First-principles data

InGaN2 (space group Cm) by PBE+D3(BJ) → cell volume per atom 13.8 A^3/atom
palladium thiophosphate (space group P-3m1), +3% strain applied along the [1-100] axis by rev-vdW-DF2 → cell volume per atom 23.1 A^3/atom; vs measured: unstrained Pd3P2S8 (P-3m1): volume 22.54 Å³/atom (diffraction)
Lu6AuCd (space group Pm-3), at 6 GPa by DFT-PBE → cell volume per atom 23.6 A^3/atom
LiHFePO5 (space group P-1), spins ferromagnetic by DFT-PBE → cell volume per atom 10.1 A^3/atom; vs measured: LiHFePO5 (P-1): volume 9.72 Å³/atom (diffraction)